Computed values

Within DFT (PBEsol), monoclinic TiZr2Lu5N8 (space group C2/m, monoclinic) is found to have a net magnetic moment μ of 0.00 μ_B/atom.
TlYTe2 (space group R-3m) was studied in r²SCAN+rVV10, where its net magnetic moment μ equals 0.00 μ_B/atom.
rhombohedral In7Ge2P7 (space group R3m, rhombohedral) was studied in r²SCAN+rVV10, where its net magnetic moment μ equals 0.00 μ_B/atom.
cubic ErCa3O4 (space group Pm-3m, cubic) was studied in DFT (r2SCAN) (remark: 4f moments left out), where its net magnetic moment μ equals 0.00 μ_B/atom.
orthorhombic RhAcLa2O7 (space group Cmcm, orthorhombic) was studied in DFT (r2SCAN) (remark: the magnetic order is undecided), where its net magnetic moment μ equals 0.18 μ_B/atom.
monoclinic Ga2Pt2O7 (space group C2/m, monoclinic) was studied in DFT (r2SCAN), where its net magnetic moment μ equals 0.00 μ_B/atom.
triclinic Cd8SbAsP2I4 (space group P1, triclinic) was studied in r²SCAN+rVV10, where its net magnetic moment μ equals 0.00 μ_B/atom.
Within DFT (r2SCAN), triclinic WCrNi2O8 (space group P1, triclinic) is found to have a net magnetic moment μ of 0.00 μ_B/atom.
Fe2O3 (space group Pna21) was studied in r²SCAN+U, where its net magnetic moment μ equals 0.00 μ_B/atom. Experimentally, Fe2O3 (Pna21) has a saturation moment per atom of 0.09378 μB (nanostructure, 5 K, SQUID magnetometry).
Within r²SCAN+rVV10, cubic CuTe3 (space group Im-3m, cubic) is found to have a net magnetic moment μ of 0.00 μ_B/atom.
Within DFT (r2SCAN), monoclinic V2PdK2O7 (space group C2/c, monoclinic) is found to have a net magnetic moment μ of 0.00 μ_B/atom.
Within DFT (r2SCAN), orthorhombic PtHo2BaO5 (space group Pnma, orthorhombic) (remark: 4f moments left out) is found to have a net magnetic moment μ of 0.00 μ_B/atom.